First-principles data

Ca23CuSn4O32 (Amm2) / r2SCANh / density: 3.85 g/cm3 / decomposition energy (negative if stable): 34 meV/atom
Ag3BiTe4 (No. 2) / r2SCANh / mean atomic volume: 28.1 A^3/atom
FeCo2Al4 (I4/mmm), (213) surface / RPBE / E_surf: 1.89 J/m2
TbFe4B (P6/mmm) / r2SCAN / bulk modulus B: 151 GPa
Au3Ga3Li (No. 148) / r2SCAN / magnetization M: 0.00 μ_B/atom
Ca3Ir4Ge4 (I-43m) / PBEsol / shear modulus: 43 GPa / E-modulus: 116 GPa
low-temperature monoclinic BiO4P / r2SCAN+rVV10 / E_f: -2.15 eV/atom; vs experimental value: formation enthalpy -1173 kJ/mol (monoclinic)
Hf3Ru4In (R-3m), (11-23) surface / r2SCAN / E_surf: 2.50 J/m2
C4O2Zr9 (No. 165) / r2SCAN / bulk modulus B: 181 GPa
Ca3Au4 (R-3) / r2SCAN / density: 9.30 g/cm3 / decomposition energy (negative if stable): 2 meV/atom / cohesive energy (E_coh): 3.67 eV/atom / density of states at the Fermi level: 0.37 per eV per atom
B2 CoFe (No. 221), (110) surface plane / r2SCAN / E_ad of O using r²SCAN: -0.87 eV / E_ad of C using r²SCAN: 1.95 eV / carbon adsorption energy minus oxygen adsorption energy with the r2SCAN meta-GGA functional: 2.82 eV
CoO5Ti2 (No. 36) / r2SCAN+U / E_f: -2.78 eV/atom
Nb4CoSi (P4/mcc), (100) surface, no spin / r2SCAN / E_surf: 2.80 J/m2
2H-LiNbS2 (No. 194), H_i / r2SCAN+rVV10, against HSE06's band edges / energy separation between the deepest defect level and the nearest band edge: 0.23 eV / donor transition level below the conduction band minimum: 0.23 eV / E_f(H_i⁺, E_F = E_VBM): 1.11 eV
B4NbW2 (No. 71) / r2SCAN / bulk modulus B: 337 GPa
CInZr2 MAX phase, (0001) surface plane / r2SCAN+rVV10 / E_surf: 1.93 J/m2
Ba2O4Si (No. 62), (101) surface plane / r2SCAN / E_surf: 0.76 J/m2
rhombohedral PbNb2O6 (R3m), (11-20) surface / r2SCAN / E_surf: 0.95 J/m2
ScSe4Te (No. 12) / rev-vdW-DF2 / magnetization M: 0.00 μ_B/atom
CaSe2Tl2 (No. 166) / r2SCAN+rVV10 / density: 6.80 g/cm3 / decomposition energy (negative if stable): 19 meV/atom / cohesive energy (E_coh): 3.63 eV/atom
Co3Mn4 (No. 148), (4-3-11) surface plane / r2SCAN / E_surf: 2.57 J/m2
CHfNb (No. 31), neutral V_C, C-rich / r2SCAN / energy of formation: 2.66 eV
Hg3Te4Tl2 (No. 15) / HSE06 / calculated minimum direct energy gap: 1.31 eV / calculated energy gap including spin-orbit interaction: 1.13 eV; vs experimental value: optical gap 0.9 eV (at an unstated temperature)
Ti2NbSn (Fm-3m) / PBEsol / shear modulus: 43 GPa / E-modulus: 118 GPa
AgCrSe2 (No. 160) / HSE06 / calculated minimum direct energy gap: 1.93 eV / calculated energy gap including spin-orbit interaction: 1.10 eV; vs experimental value: band gap 0.5 eV (ordered layered phase, single crystal, optical conductivity from reflectivity); AgCrSe2 (R3m): smallest direct gap 0.84 eV (film, 100 nm, optical absorption edge)
La8Ir24Ga15Al (Cmm2), (110) surface / r2SCAN / E_surf: 1.61 J/m2
AuInTe2 (I-42d) / r2SCAN+rVV10 / elongation of the Wulff polyhedron: 1.29 / Wulff shape flatness: 1 / surface energy weighted by Wulff facet area fractions: 0.33 J/m2 / E_form (5 nm NP): -0.154 eV/atom / ECS sphericity: 0.915
beta-AgO3V (No. 8) / r2SCAN / E_f: -1.85 eV/atom
cadmium thiogallate (CdGa2S4) / a fit to the RPA's screening (on r2SCAN's bands) / screening parameter μ: 1.24 Å⁻¹
Sb4V5 (No. 87), non-spin-polarized / r2SCAN / mean atomic volume: 18.6 A^3/atom
Zr3Ga3C5 (P63/mmc) / PBEsol / density: 6.65 g/cm3 / decomposition energy (negative if stable): 239 meV/atom / density of states at the Fermi level: 0.10 per eV per atom
NdTe6Tl9 (No. 87) / r2SCAN+rVV10 / E_f: -0.58 eV/atom